First-principles data

r2SCAN+rVV10 run on Al11Cu4Mn13Te32 (P-4, #81) finished: calculated E_gap = 0.00 eV
r2SCAN0 run on W2Si3O12 (R-3c) finished: volume per atom = 14.1 A^3/atom
HSEsol run on B2Cu2NaS6Sc (P-3, #147) finished: net spin moment = 0.00 μB/atom
r2SCAN+rVV10 run on Br2OOs (Immm, #71) finished: max. atomic moment = 0.34 Bohr magnetons, magnetic polarization J = 0.00 T, energy of the lowest non-ferromagnetic order relative to the ferromagnetic state = -44 meV per magnetic atom
r2SCAN+U run on BaLaO6TaV (Pc, #7) finished: net spin moment = 0.00 μB/atom
DFT (r2SCAN) run on Ta7Mo2Ga3 (P42/mmc) finished: rigidity modulus = 59 GPa, modulus of elasticity = 162 GPa
r2SCAN with independent particles and HSEsol's gap, at 589 nm run on Ge15Si3Se28S8 (P222), gap: own, wavelength: 589, thickness: 500 finished: refractive index n at 589 nm (below the direct band gap) = 2.31, double refraction at 589 nm (if that is longer than the direct-gap wavelength) = 0.402
DFT (r2SCAN) run on GaHf2O8Ta (I-42m, #121) finished: electronic contribution to the dielectric constant from r2SCAN = 4.91
DFT-PBEsol run on Ba4O12SbSn3 (1 0 0) (Im-3m, #229) finished: surface energy σ = 0.93 J m⁻²
DFT-PBEsol run on Ge2Rh3 (Cmcm, #63) finished: net spin moment = 0.00 μB/atom
hybrid DFT (HSE06) run on tellurium dioxide (Fdd2, #43) finished: volume per atom = 16.4 A^3/atom; vs observed: TeO2 (P41212): volume = 14.70 Å³/atom (diffraction)
hybrid DFT (HSE06) run on CrF6Fe (P312, #149), temperature: 300 (remark: without scattering by spins) finished: phonon thermal conductivity in the direction of highest conductivity at room temperature from HSE06 Boltzmann transport calculations = 16.58 W/m·K, directionally averaged lattice thermal conductivity κL of the isotopically pure crystal at room temperature from the HSE06 phonon BTE = 12.44 W/m·K, HSE06 lattice thermal conductivity in the a direction at room temperature from the phonon BTE = 10.34 W/m·K, HSE06 phonon thermal conductivity in the b direction at room temperature from Boltzmann transport theory = 10.34 W/m·K, c-axis lattice thermal conductivity at room temperature from the Boltzmann transport equation with HSE06 = 16.58 W/m·K
DFT (r2SCAN) run on GeK2Te4 (Pnma, #62) finished: rigidity modulus = 10 GPa, modulus of elasticity = 24 GPa
DFT (r2SCAN) run on PbPt2Sc (P63/mmc, #194) finished: ω_max(Γ) without LO-TO splitting = 192 cm-1, min. optical phonon freq. = 33 cm-1, frequency of Sc vibrating in phase with its periodic images = 163 cm-1
DFT (r2SCAN) run on rhombohedral LaNiO3 finished: volume per atom = 11.3 A^3/atom; vs observed: volume = 11.25 Å³/atom (diffraction)
derived from AMSET without the carriers' screening of phonons (r2SCAN's bands fitted to HSE06's, with spin-orbit coupling), and from the phonons' Boltzmann equation (r2SCAN+rVV10) run on Te4S (P3221), temperature: 300 finished: zT_max (n-type, 300 K, calculated κ_lat) = 0.38